First-principles data

[PET-OMAD-S (machine-learned potential)] ScPdAu4 (C2/m, no. 12), (010) surface, slab thickness = 12.9 Å: E_surf = 1.35 J/m^2
[DD-RSH-CAM] triclinic CaSi2O5, Fe_{Si} (site 5 of 5), sublattice concentration 1/8: calculated highest occupied to lowest unoccupied eigenvalue gap = 3.520 eV, net magnetic moment of the simulation cell (spin only) = 4 Bohr magnetons, maximum local spin moment = 4.236 Bohr magnetons
[r²SCAN] TiIrCoAl (P4mm), (110) surface, 8.5 Å film: E_surf = 1.77 J/m^2
[GGA-PBEsol] Mg3Y3Au2Ga (P-62m, no. 189), Ga_{i}×, 27-atom simulation cell: density of states within about 0.4 eV of the Fermi energy = 0.571 states/eV per atom
[PET-MAD-S 1.6 (machine-learned potential)] A15 Nb3Pb (Pm-3n, no. 223): volume = 19.3 Å³/atom [expt.: volume = 18.30 Å³/atom (diffraction)]
[MACE-MPA-0 (machine-learned potential)] HfZrSn (Pnma, no. 62): isotropic shear modulus μ (Hill approximation) = 37.48 GPa, Hill-averaged Young's modulus = 100.5 GPa, polycrystalline Poisson's ratio ν (Hill average) = 0.341, longitudinal acoustic velocity (polycrystalline average) = 3.996 km/s, aggregate shear-wave velocity V_S = 1.965 km/s, Debye temperature derived from elastic moduli = 233.9 K
[r2SCAN+D3(BJ)] ZrSnS4 (C2/m, no. 12): a-axis lattice constant = 13.51 Å, lattice parameter b = 3.660 Å, c lattice constant = 12.76 Å, density ρ = 4.067 g/cm^3, mean nearest-neighbour (NN) spacing = 2.543 Å, β angle of the conventional unit cell = 118.9 degrees
[r²SCAN] PtPd3Ga4 (R3), In substituting for Pd, 1 in 12: density of states within about 0.4 eV of the Fermi energy = 0.190 states/eV per atom
[PET-OMat-S (machine-learned potential)] ScIn2Ga4AlAs8 (Pm, no. 6): isotropic shear modulus μ (Hill approximation) = 25.34 GPa, Hill-averaged Young's modulus = 65.84 GPa, maximum zone-centre vibrational frequency of the computational cell = 342.7 cm⁻¹, mixing energy relative to In3Ga4AlAs8 and Sc3Ga4AlAs8 in the Pm structure = 3.171 meV per atom, polycrystalline Poisson's ratio ν (Hill average) = 0.299, longitudinal acoustic velocity (polycrystalline average) = 4.322 km/s
[GGA-PBEsol] Ru2RhAl3 (P4/mmm, no. 123): density of states within about 0.4 eV of the Fermi energy = 0.573 states/eV per atom
[rMS-RPBEl] M'-gadolinium orthotantalate, Hf_{Ta}, Hf doping level: 25%: net magnetic moment of the simulation cell (spin only) = 27 Bohr magnetons, maximum local spin moment = 6.804 Bohr magnetons
[HISS+SOC] BeGeN2 (Pna2_1, no. 33), (010) surface, slab thickness = 8.9 Å: calculated E_g^dir = 4.534 eV [expt.: bulk BeGeN2 (Pmc21): band gap = 4.9 eV (powder, diffuse reflectance)]
[HSE] vanadium(IV) oxide (Cmcm, no. 63), (010) surface, slab thickness = 10.4 Å: magnetic moment per atom = 0.33 μB/atom
[HISS] molybdenum(IV) telluride, free-standing 2D crystal: IP = 5.31 eV
[r2SCAN+rVV10] Mn6BGe2 (P31m, no. 157), Mn_{Ge}×, 27-atom host supercell, chemical potentials taken from the elemental phases: E_form = 2.21 eV
[r²SCAN] La2ScPd4Si3 (C222, no. 21), Ga_{Si} (5-fold site), sublattice concentration 1/9: density of states within about 0.4 eV of the Fermi energy = 0.601 states/eV per atom
[HSEsol] CsRb3Na2As2 (P3m1): calculated band-gap energy = 0.61 eV
[GGA-PBEsol] VIr2Te6 (C2/m, no. 12): magnetic moment per atom = 0.14 μB/atom
[MACE-MPA-0 (machine-learned potential)] Li3CuAgO4 (Cm, no. 8): isotropic shear modulus μ (Hill approximation) = 34.89 GPa, Hill-averaged Young's modulus = 88.67 GPa, maximum zone-centre vibrational frequency of the computational cell = 576.5 cm⁻¹, polycrystalline Poisson's ratio ν (Hill average) = 0.271, longitudinal acoustic velocity (polycrystalline average) = 5.078 km/s, aggregate shear-wave velocity V_S = 2.848 km/s
[HSE] Na3GaI4 (I4/mmm, no. 139): calculated E_g^dir = 2.765 eV
[DFT-LDA] W2S3Se (P3m1), Cl substituting for Se, 1 in 4 (remark: doubtful: it includes the strain energy of another functional's geometry): substitution energy E_sub = 0.64 eV
[GGA-PBEsol] RaSr3S4 (Cmmm, no. 65), V_{Ra}×, 32-atom host supercell, chemical potentials taken from the elemental phases: E_form = 6.87 eV
[OFR2] Co2PtPdSi2 (P4mm, no. 99), Fe_{Co}, Fe doping level: 25%: density of states within about 0.4 eV of the Fermi energy = 0.580 states/eV per atom, spin polarization P close to the Fermi level = -49.36 %, net magnetic moment of the simulation cell (spin only) = 3.72 Bohr magnetons, maximum local spin moment = 2.400 Bohr magnetons
[N12] ordered Ta0.2Nb0.8Mn (P4/mmm, no. 123): density of states within about 0.2 eV of the Fermi energy = 0.327 states/eV per atom
[GGA-PBEsol] Si13C (Imm2), neutral Si vacancy (site 3 of 7), 28-atom cell: calculated highest occupied to lowest unoccupied eigenvalue gap = 0.000 eV
[GGA-PBEsol] Lu2MoO6 (I-42m, no. 121): formation energy per atom = -2.91 eV per atom
[GGA-PBEsol] Fe5CoNi4 (P4/mmm), (110) surface, 5.2 Å film: E_surf = 2.78 J/m^2
[GGA-PBEsol] Ru2PtNiAl4 (R-3m, no. 166), (11-20) surface, slab thickness = 8.4 Å: calculated band-gap energy = 0.00 eV
[GGA-PBEsol] MgAuSb, (110) film, about 11 Å thick (on the ordered crystal's own axes), with Zn for the outermost Mg: work function φ = 4.40 eV
[r2SCAN+SOC] AlNbC2 (R-3m), (11-20) surface, 9.3 Å film: E_surf = 2.81 J/m^2
[PBEsol+D3(BJ)] Al2PAs (I-42d): hole eff. mass (directional harmonic avg.) = 0.296 m_0
[DFT-LDA] ordered BiSbS1.5Te1.5 (P2/m, no. 10), free-standing 2D crystal, 3-layer: calculated band-gap energy = 0.16 eV